HSE12s predicts that Ba4As2ClBr (space group P2/m) (on the lattice of Sr4As2ClBr) has a theoretical direct gap E_g,dir of 1.252 eV. GW (G0W0@r²SCAN) gives orthorhombic Zn3CdO4 (space group Amm2) a theoretical direct gap E_g,dir of 1.662 eV. When Zn3CdO4 (alloy, P63mc) is measured, the band gap is 2.46 eV (film, near-band-edge luminescence). LDA gives tetragonal InYN2 (space group I4_1/amd) a theoretical direct gap E_g,dir of 1.303 eV. PBEsol+D3 gives SrCdOSe (space group P63mc) (on the lattice of BaCdOSe) a theoretical direct gap E_g,dir of 1.303 eV. GW (G0W0@HSE06) predicts that rhombohedral BiGaMg2O6 (space group R3) has a theoretical direct gap E_g,dir of 3.565 eV. B3LYP predicts that trigonal TiHf2SiC4 (space group P3m1) has a theoretical direct gap E_g,dir of 2.354 eV. r²SCANh predicts that tetragonal CuRbS (space group I4/mmm) (I-4m2 starting geometry) has a theoretical direct gap E_g,dir of 2.764 eV. HSE06 gives orthorhombic Al3InP2SbAs (space group Amm2) (at 1.5 GPa) a theoretical direct gap E_g,dir of 0.811 eV. DD-RSH-CAM gives KLiTl2O2 (space group Cm) a theoretical direct gap E_g,dir of 3.127 eV. HSE06 gives sinoite (disilicon dinitride oxide) (+4.5% (001) biaxial strain, out-of-plane dimension fixed) a theoretical direct gap E_g,dir of 5.810 eV. HSE06 gives cubic AuSrBaP (space group F-43m) a theoretical direct gap E_g,dir of 1.350 eV, an orientationally averaged effective hole mass (harmonic average) of 0.243 m_e, a Hill shear modulus of 23.69 GPa, a Hill Young's modulus E_H of 60.06 GPa, an elastic modulus C11 of 94.72 GPa and an elastic modulus C12 of 17.21 GPa. r²SCAN0 predicts that trigonal Al2Ga4PSb5 (space group P3m1) has a theoretical direct gap E_g,dir of 1.053 eV. GW (G0W0@PBEsol) predicts that rhombohedral PbZrCaSrO6 (space group R3) (-1.6% [1-100] uniaxial strain) has a theoretical direct gap E_g,dir of 3.757 eV. HSE06 predicts that trigonal Zn3Hg2MgS6 (space group P3m1) (at 1 GPa) has a theoretical direct gap E_g,dir of 1.878 eV. M06-2X predicts that monoclinic YSc2N3 (space group P2_1/m) has a theoretical direct gap E_g,dir of 3.614 eV. HSE06 predicts that tetragonal CdPb4S3Se2 (space group I4mm) (lattice fixed to that of Pb4MgS3Se2) has a theoretical direct gap E_g,dir of 1.026 eV. HSE06 predicts that monoclinic AuAsO2 (space group P2_1/m) (+1.6% (001) biaxial strain, out-of-plane dimension fixed) has a theoretical direct gap E_g,dir of 2.833 eV. r2SCAN predicts that Sr2SnO3Se (space group Ama2) has a theoretical direct gap E_g,dir of 2.550 eV. MVS predicts that monoclinic InK2RbCl4 (space group P2/m) (biaxially strained by +0.75% in the (001) plane) has a theoretical direct gap E_g,dir of 3.869 eV. HISS gives rhombohedral YFClI (space group R3m) a theoretical direct gap E_g,dir of 4.187 eV. GW (G0W0@r²SCAN) gives HfZr2TiO8 (space group P-42m) (+1% biaxial strain in the (100) plane) a theoretical direct gap E_g,dir of 5.334 eV. HSE06 predicts that monoclinic NbScSrBaO6 (space group Cm) has a theoretical direct gap E_g,dir of 4.403 eV. LAK gives trigonal Cd2PbSSe2 (space group P-3m1) a theoretical direct gap E_g,dir of 1.698 eV. r2SCAN gives Cd2HgSe3 (space group Cc) (-1.5% biaxial strain in the (001) plane) a theoretical direct gap E_g,dir of 0.429 eV.